{"compound": "Mn3S2Se", "space_group": "I-4m2", "system": "-2.4% biaxial strain in the (001) plane", "method": "DFT-PBE", "remark": "not the ground state", "volume [Å³/atom]": 23.2}
{"compound": "InGaO₃", "space_group": "R3m", "method": "DFT-PBE", "volume [Å³/atom]": 12.4, "expt.": "InGaO3 (P63/mmc): volume 11.42 Å³/atom (diffraction)"}
{"compound": "Pb₃GeSi₆", "space_group": "R3m", "method": "DFT-PBEsol", "volume [Å³/atom]": 25.6}
{"compound": "PtSi", "space_group": "Fm-3m", "method": "PET-OMAD-S (machine-learned potential)", "volume [Å³/atom]": 15.5, "expt.": "PtSi (Pnma): volume 14.95 Å³/atom (diffraction)"}
{"compound": "Cs₂ReCl₆", "space_group": "Fm-3m", "method": "DFT-r2SCAN", "volume [Å³/atom]": 30.9, "expt.": "volume 29.96 Å³/atom (diffraction)"}
{"compound": "Ge₃Sc₂Se₃Te₃", "space_group": "C2/m", "system": "+1.6% uniaxial strain along [001]", "method": "PET-OMat-S (machine-learned potential)", "volume [Å³/atom]": 26.5}
{"compound": "ordered Sn₀.₃₇₅Si₀.₁₂₅Ge₀.₅", "space_group": "P-43m", "system": "+0.8% biaxial strain in the (001) plane", "method": "DFT-PBE", "volume [Å³/atom]": 28.0}
{"compound": "Pd₂Co₂SeSTe₂", "space_group": "P3m1", "method": "PET-OMat-S (machine-learned potential)", "volume [Å³/atom]": 17.8}
{"compound": "CaAl2TiO6", "space_group": "P4/mmm", "method": "DFT-PBEsol", "volume [Å³/atom]": 9.5}
{"compound": "L12 NbRu3", "space_group": "Pm-3m", "method": "r2SCAN+rVV10", "volume [Å³/atom]": 14.4}
{"compound": "Ba3SnTi2O9", "space_group": "Cmm2", "method": "SevenNet-0+D3(BJ) (machine-learned potential)", "volume [Å³/atom]": 13.6}
{"compound": "ReMoO₆", "space_group": "P4/mmm", "system": "at 7.5 GPa", "method": "DFT-PBEsol", "volume [Å³/atom]": 13.1}
{"compound": "ilmenite-type LiNbO₃", "space_group": "R-3", "system": "-2.4% biaxial strain in the (0001) plane", "method": "DFT-PBE", "volume [Å³/atom]": 11.2, "expt.": "unstrained LiNbO3 (R-3): volume 11.26 Å³/atom (diffraction)"}
{"compound": "Ca2SbVO6", "space_group": "I4/m", "method": "PET-OMat-S (machine-learned potential)", "volume [Å³/atom]": 12.2}
{"compound": "NaSbO₃", "space_group": "Cmcm", "method": "DFT-PBEsol", "volume [Å³/atom]": 11.6, "expt.": "NaSbO3 (R-3): volume 12.92 Å³/atom (diffraction)"}
{"compound": "Ti5Al2C3", "space_group": "R-3m", "system": "-1% biaxial strain in the (0001) plane", "method": "MACE-MPA-0 (machine-learned potential)", "volume [Å³/atom]": 13.0}
{"compound": "ScCuS2", "space_group": "P3m1", "system": "at 1.5 GPa", "method": "PET-MAD-S 1.6 (machine-learned potential)", "volume [Å³/atom]": 17.9, "expt.": "ScCuS2 (P3m1) at ambient pressure: volume 18.40 Å³/atom (diffraction)"}
{"compound": "Bi₂O₂Se", "space_group": "I4/mmm", "method": "PBE+D3(BJ)", "volume [Å³/atom]": 18.9, "expt.": "volume 18.49 Å³/atom (diffraction)"}
{"compound": "Co2Te3O8", "space_group": "C2/c", "method": "PBE+U", "volume [Å³/atom]": 15.2}
{"compound": "ordered Ge₀.₂₅Si₀.₇₅", "space_group": "P-4m2", "system": "+1.5% biaxial strain in the (100) plane", "method": "MACE-MPA-0 (machine-learned potential)", "volume [Å³/atom]": 21.5}
{"compound": "InAlN2", "space_group": "R3m", "method": "RPBE", "volume [Å³/atom]": 13.6}
{"compound": "Ba₂MnNiO₆", "space_group": "P4/mmm", "method": "PET-OMat-S (machine-learned potential)", "volume [Å³/atom]": 13.2}
{"compound": "K₄SrSe₂F₂", "space_group": "P4/mmm", "system": "+1.2% uniaxial strain along [001]", "method": "DFT (LDA)", "volume [Å³/atom]": 32.6}
{"compound": "TlGaSeTe", "space_group": "P4mm", "system": "at 2 GPa", "method": "DFT-PBEsol", "remark": "doubtful", "volume [Å³/atom]": 24.0}